First-principles data

Q: What does HSE06 give for chalcopyrite CuAlSe2 [No. 122]?
A: The volume is 22 Å³ per atom.
In experiments on it, the volume is 21.54 Å³/atom (diffraction).

Task: estimate the PBEsol result for MgZnPd6Cu4 [No. 164] (superlattice period 1 + 1).
Answer: volume 13 Å³ per atom

Q: What does PET-OMAD-S (machine-learned potential) give for chalcopyrite CuGaS2 [I-42d]?
A: The volume is 18 Å³ per atom.
Measurements on it find a volume of 18.72 Å³/atom (diffraction).

Task: estimate the PBEsol result for TiZnGa [P63/mmc].
Answer: volume 15 Å³ per atom

Q: What does PBEsol give for RuTe2 [No. 205]?
A: The volume is 22 Å³ per atom.
Measurements on it find a volume of 21.75 Å³/atom (diffraction).

Q: What does AM05 give for davemaoite (CaSiO3) [No. 221]?
A: The volume is 9 Å³ per atom.
Experiment gives CaSiO3 (P-1) a volume of 13.23 Å³/atom (diffraction).

Q: What does HSE06 give for CaMgGeSiN4 [I-4] (1 + 1 superlattice)?
A: The volume is 12 Å³ per atom.

Task: estimate the SevenNet-0 (machine-learned potential) result for TiPdAu [Cmme] (2 + 2 superlattice).
Answer: volume 16 Å³ per atom

Task: estimate the rSCAN result for AuZn2 [No. 225].
Answer: volume 18 Å³ per atom

Q: What does MACE-MPA-0 (machine-learned potential) give for LaCeCu2Si2 [No. 187] (superlattice period 2 + 2)?
A: The volume is 21 Å³ per atom.

Q: What does PBEsol give for TaNbAl6 [No. 129] (superlattice period 2 + 2)?
A: The volume is 16 Å³ per atom.

Q: What does PET-OMat-S (machine-learned potential) give for Ta2Nb2C3 [No. 160] (superlattice period 4 + 4)?
A: The volume is 13 Å³ per atom.

Task: estimate the PBEsol result for CdHgSeS [No. 160] (superlattice period 1 + 1).
Answer: volume 21 Å³ per atom

Q: What does SOGGA give for Cr2Mn3In [No. 123]?
A: The volume is 12 Å³ per atom.

Q: What does r2SCAN give for V2CrAl [P42/mmc]?
A: The volume is 13 Å³ per atom.

Task: estimate the BEEF-vdW result for La2PdPtGa2N2 [No. 11] (superlattice period 2 + 2).
Answer: volume 18 Å³ per atom

Q: What does PET-OMat-S (machine-learned potential) give for CrFe2Co [No. 119]?
A: The volume is 11 Å³ per atom.

Task: estimate the r2SCAN result for Zr2Fe3W [R-3m].
Answer: volume 16 Å³ per atom

Task: estimate the PBEsol result for Rb2CuAuC4 [P4/mmm] (2 + 2 superlattice).
Answer: volume 25 Å³ per atom

Task: estimate the r2SCAN result for CuSiAsTe [No. 160].
Answer: volume 23 Å³ per atom

Q: What does BEEF-vdW give for LiNbO3-type ZnTiO3 [R3c]?
A: The volume is 11 Å³ per atom.

Q: What does r2SCAN+rVV10 give for Ba2AgIrS4 [Amm2] (2 + 2 superlattice)?
A: The volume is 25 Å³ per atom.

Q: What does OFR2 give for Zn2Si [No. 225]?
A: The volume is 16 Å³ per atom.

Q: What does r2SCAN give for Zr4SiGe [No. 127] (superlattice period 2 + 2)?
A: The volume is 20 Å³ per atom.

Task: estimate the r2SCAN result for Sc2GeTe [No. 166].
Answer: volume 23 Å³ per atom

Q: What does PET-OMAD-S (machine-learned potential) give for MgCd2Al [No. 63]?
A: The volume is 20 Å³ per atom.

Task: estimate the PBEsol result for HfFeIr2Co2AlGa [No. 6] (superlattice period 2 + 2).
Answer: volume 13 Å³ per atom

Q: What does PET-OMat-S (machine-learned potential) give for HfNb2 [No. 63]?
A: The volume is 20 Å³ per atom.

Q: What does PET-OMAD-S (machine-learned potential) give for KNaCd2Bi2 [No. 164]?
A: The volume is 31 Å³ per atom.

Task: estimate the r2SCAN result for GdScCu4 [No. 53] (superlattice period 2 + 2).
Answer: volume 17 Å³ per atom

Q: What does PBEsol give for NiPtAuZn [P4/mmm] (2 + 2 superlattice)?
A: The volume is 14 Å³ per atom.

Q: What does SevenNet-l3i5 (machine-learned potential) give for VPt [No. 123]?
A: The volume is 14 Å³ per atom.
Experiment gives it a volume of 14.08 Å³/atom (diffraction).